PET-OMat-S (machine-learned potential) predicts that ZrIrSi2 (space group Pmn21) has a volume of 15.5 Å³/atom. MACE-MPA-0 (machine-learned potential) predicts that LaAl6 (space group P4/nbm) has a volume of 20.4 Å³/atom. DFT (LDA) predicts that Hf2Zr3O10 (space group R-3m) (at a pressure of 4 GPa) has a volume of 10.4 Å³/atom. PET-OMat-S (machine-learned potential) gives GeSi9 (space group I-4) a volume of 20.7 Å³/atom. DFT-PBE gives ThCr2Si2-type BaPd2As2 (space group I4/mmm) a volume of 21.9 Å³/atom. DFT-r2SCAN gives Te-I (remark: doubtful: it relaxed to a cell whose proportions differ from the given one's by over 8%) a volume of 36.1 Å³/atom. Experimentally, it has a volume of 33.99 Å³/atom (diffraction). DFT-PBE predicts that SiGe (space group C2/m) ((100) plane strained biaxially by -0.75%) has a volume of 21.8 Å³/atom. DFT (LDA) gives Bi2Te3 (space group R-3m) (at a pressure of 4.5 GPa) a volume of 30.5 Å³/atom. As measured, Bi2Te3 (R-3m) at ambient pressure has a volume of 33.87 Å³/atom (diffraction). DFT-PBEsol gives Ga7P4As3 (space group R3) ((0001) plane strained biaxially by -0.5%) a volume of 21.0 Å³/atom. RPBE gives cubic Cs3AlF6 (space group Fm-3m) (+2% uniaxial strain along [111]) a volume of 22.2 Å³/atom. Experimentally, unstrained Cs3AlF6 (Fm-3m) has a volume of 20.26 Å³/atom (diffraction). SevenNet-l3i5 (machine-learned potential) predicts that Ti2Nb3WN6 (space group P3m1) has a volume of 10.5 Å³/atom. DFT-PBEsol gives MnTe (space group Fm-3m) (remark: not the ground state) a volume of 21.8 Å³/atom. Measurements on MnTe (P63/mmc) find a volume of 26.62 Å³/atom (diffraction). SevenNet-0 (machine-learned potential) predicts that Mg3SeTe2 (space group I-4m2) has a volume of 31.7 Å³/atom. DFT-PBEsol gives ScLuO3 (space group P3m1) a volume of 11.7 Å³/atom. DFT (LDA) gives AsP (space group Cmc21) a volume of 19.3 Å³/atom. PBE+U gives Sr3PrMn4O12 (space group Amm2) a volume of 11.7 Å³/atom. PBE+D3(BJ) predicts that V2S3Se (space group P3m1) has a volume of 17.1 Å³/atom. PET-OMat-S (machine-learned potential) predicts that GeHf2O6 (space group C222) ((100) plane strained biaxially by +1.5%) has a volume of 22.4 Å³/atom. PBE+D3(BJ) gives Sb2Sr2CaCu2O8 (space group I4/mmm) a volume of 14.1 Å³/atom. DFT-PBEsol gives TiO2 (space group P3221) a volume of 19.6 Å³/atom. In experiments on TiO2 (P42/mnm), the volume is 10.39 Å³/atom (300 K, diffraction). MACE-MPA-0+D3(BJ) (machine-learned potential) predicts that ScTaO4 (space group Cmc21) (at a pressure of 12 GPa) has a volume of 11.7 Å³/atom. r2SCAN+D3(BJ) predicts that NaCdSb (space group Pnma) (-2.4% biaxial strain in the (100) plane) has a volume of 25.3 Å³/atom. DFT-PBEsol gives Ta3Al3C5 (space group P63/mmc) a volume of 11.0 Å³/atom. DFT-r2SCAN predicts that Li2S (space group Pn-3m) has a volume of 23.7 Å³/atom. Experimentally, Li2S (Fm-3m) has a volume of 15.62 Å³/atom (diffraction). DFT-PBEsol predicts that IrRhPt6 (space group P-6m2) (-1.2% biaxial strain in the (0001) plane) has a volume of 14.6 Å³/atom. PET-MAD-S 1.6 (machine-learned potential) gives PtPb3Se3Te (space group P4/mmm) a volume of 27.5 Å³/atom. DFT-PBEsol predicts that HfZrTi2Si4 (space group Pm) ((010) plane strained biaxially by +0.75%) has a volume of 16.0 Å³/atom. DFT-PBE predicts that Hf3TiO8 (space group P-4m2) (at a pressure of 16 GPa) has a volume of 10.2 Å³/atom. rev-vdW-DF2 gives GeAs2S2Te2 (space group R3m) a volume of 23.8 Å³/atom. DFT-r2SCAN predicts that In3P2As (space group I-4m2) ((100) plane strained biaxially by -0.8%) has a volume of 26.4 Å³/atom. PET-MAD-S 1.6 (machine-learned potential) gives Mg6CdZnO8 (space group P4/mmm) ((001) plane strained biaxially by +0.75%) a volume of 10.1 Å³/atom. DFT-PBEsol gives AuZr2 (space group I4/mmm) a volume of 20.5 Å³/atom. Measurements on it find a volume of 20.52 Å³/atom (diffraction).